{"compound": "Ba2TiNbO6", "space_group": "P4/mmm", "method": "WC", "density of states within about 0.2 eV of the Fermi level [states/eV per atom]": 0.209}
{"compound": "trigonal CoIr₂In₃", "space_group": "P3̄m1", "system": "at the lattice parameters of CoNi₂In₃", "method": "rVV10", "density of states within about 0.2 eV of the Fermi level [states/eV per atom]": 0.445, "spin polarisation near the Fermi level [%]": 39.86, "largest spin moment on one atom [μB]": 0.816, "magnetocrystalline anisotropy (positive for an easy axis) [meV/atom]": 0.018, "magnetocrystalline anisotropy per volume (positive for an easy axis) [MJ/m³]": 0.183, "orbital moment of the most magnetic element [μB]": 0.029}
{"compound": "ZrNbSi2Bi2", "space_group": "P4mm", "method": "DFT-HSE06", "density of states within about 0.2 eV of the Fermi level [states/eV per atom]": 0.230}
{"compound": "orthorhombic In₄Sb₃Se", "space_group": "Cmmm", "method": "BEEF-vdW", "density of states within about 0.2 eV of the Fermi level [states/eV per atom]": 0.568}
{"compound": "hexagonal MnOs₆Ga", "space_group": "P6̄m2", "system": "at the lattice parameters of MnNi₆Ga", "method": "optB88-vdW", "density of states within about 0.2 eV of the Fermi level [states/eV per atom]": 0.818}
{"compound": "tetragonal TiMo₅Ge₂", "space_group": "P4̄m2", "method": "r2SCAN-L", "density of states within about 0.2 eV of the Fermi level [states/eV per atom]": 0.478}
{"compound": "ZrNiAuSi2", "space_group": "I-4m2", "method": "AM05", "density of states within about 0.2 eV of the Fermi level [states/eV per atom]": 0.357}
{"compound": "orthorhombic iron monoaluminide", "space_group": "Pnma", "method": "DFT-r2SCAN", "density of states within about 0.2 eV of the Fermi level [states/eV per atom]": 0.504, "spin polarisation near the Fermi level [%]": -44.99, "largest spin moment on one atom [μB]": 2.465, "expt.": "FeAl (Pm-3m): ordered moment 0 μB (for Fe)"}
{"compound": "CrRu3", "space_group": "Pm-3m", "method": "DFT-HSE06", "density of states within about 0.2 eV of the Fermi level [states/eV per atom]": 0.668}
{"compound": "NbTaV2C4", "space_group": "C2/m", "method": "DFT-PBEsol", "density of states within about 0.2 eV of the Fermi level [states/eV per atom]": 0.421}
{"compound": "Sc2TiO", "space_group": "P63/mmc", "system": "on the lattice of Sc2ZrO", "method": "MS2", "density of states within about 0.2 eV of the Fermi level [states/eV per atom]": 0.911}
{"compound": "trigonal CaMgCu₂Al₂", "space_group": "P3̄m1", "method": "DFT (LDA)", "density of states within about 0.2 eV of the Fermi level [states/eV per atom]": 0.399}
{"compound": "orthorhombic Nb₂Al₃", "space_group": "Cmcm", "method": "DFT-PBEsol", "density of states within about 0.2 eV of the Fermi level [states/eV per atom]": 0.582}
{"compound": "hexagonal SrNiCu₄", "space_group": "P6̄m2", "method": "DFT-r2SCAN", "density of states within about 0.2 eV of the Fermi level [states/eV per atom]": 0.320}
{"compound": "RbKHgSb", "space_group": "P63mc", "method": "DFT-HSE06", "density of states within about 0.2 eV of the Fermi level [states/eV per atom]": 0.431}
{"compound": "Nb3S2", "space_group": "I4/mmm", "method": "GFN1-xTB (tight binding)", "remark": "doubtful: it relaxed to a cell whose proportions differ from the given one's by over 8%", "density of states within about 0.2 eV of the Fermi level [states/eV per atom]": 1.517, "shear modulus (Hill average) [GPa]": 40.61, "Young's modulus (Hill average) [GPa]": 103.8, "elastic constant C11 [GPa]": 120.4, "elastic constant C12 [GPa]": 74.95, "elastic constant C13 [GPa]": 45.70}